DFT results

According to HSE03, KMoS$_{2}$ (P-1) has a computed band gap of 1.29 eV. At the PBEsol level, inverse spinel ferrosoferric oxide (under uniaxial strain of -1% in the [001] direction) shows a volume of 10.1 Å³ per atom. Experimentally, unstrained Fe3O4 (Fd-3m) has a volume of 10.60 Å³/atom (298 K, diffraction). At the PBEsol level, a sheet of CoPd5Br2 shows a mean distance to the nearest neighbour of 2.644 Å, a height between the outermost atoms of 7.241 Å, a lattice constant a of 3.870 Å and a mean distance from the Br site to its 4 nearest neighbours of 2.638 Å. At the PBEsol level, SrHfZn$_{6}$Ge$_{3}$ (P-6) (biaxially strained by +1.6% in the (0001) plane) shows a density of states within about 0.4 eV of the Fermi level of 0.277 states/eV per atom, an energy relative to the unstrained cell of 4.188 meV/atom and a mean in-plane stress, positive in tension of 2.393 GPa. At the PBE level, Y$_{3}$GaO$_{6}$ (R3) shows a volume of 13.4 Å³ per atom. According to CHGNet 0.3.0 (machine-learned potential), CdCuO2 (P4/mmm) has an elastic constant C44 of 36.05 GPa, a Poisson's ratio (Hill average) of 0.380, a longitudinal speed of sound in a polycrystal of 5.020 km/s, a transverse speed of sound in a polycrystal of 2.212 km/s and an elastic Debye temperature of 326.8 K. At the PBEsol level, AlB$_{3}$N$_{3}$P (Cm) (biaxially strained by +3% in the (001) plane, cell otherwise fixed) shows a computed smallest direct gap of 1.380 eV. At the PBE level, MgZnSn4O10 (Amm2) shows a bulk modulus of 134 GPa. According to WC, NaCl-type cadmium selenide has a bulk modulus of 79 GPa. In experiments on it, the bulk modulus is 74 GPa (6-coordinate, high-pressure phase). According to LDA, BiGa$_{2}$N$_{3}$ (P3m1) (remark: without LO-TO splitting) has a highest zone-center phonon frequency of 682 cm⁻¹. According to PBEsol, InGaS$_{3}$ (R3c) (biaxially strained by +3% in the (0001) plane, cell otherwise fixed) has an energy relative to the unstrained cell of 22.04 meV/atom and a mean in-plane stress, positive in tension of 5.452 GPa. At the r2SCAN level, Ti$_{5}$Ga$_{4}$ (P6$_{3}$/mcm) shows a density of states within about 0.4 eV of the Fermi level of 0.989 states/eV per atom.